Computed values

Compound & Space group & Case & Method & Result & experiment \\
\hline
CrTbSe3 & No. 62 & - & PBE & formation energy -1.45 eV per atom & - \\
Al3Ta2C4 & No. 194 & +2% uniaxial strain parallel to [1-100] & PBEsol & electronic density of states near the Fermi level (within about 0.4 eV) 0.140 states/eV per atom; E(ε) − E(0) 4.954 meV per atom; uniaxial stress (tension positive) 7.007 GPa & - \\
wolframite InTaO4 & P2/c & - & PBE & volume per atom 12.5 Å^3/atom & volume 11.98 Å³/atom (diffraction) \\
ZnHgTe2 & No. 156 & - & PBEsol & theoretical density 6.924 g/cc; nearest-neighbor distance averaged over all atoms 2.685 Å; unit-cell edge length a 4.437 Å; lattice constant c 7.332 Å; mean Hg-site bond distance (CN = 4) 2.792 Å & - \\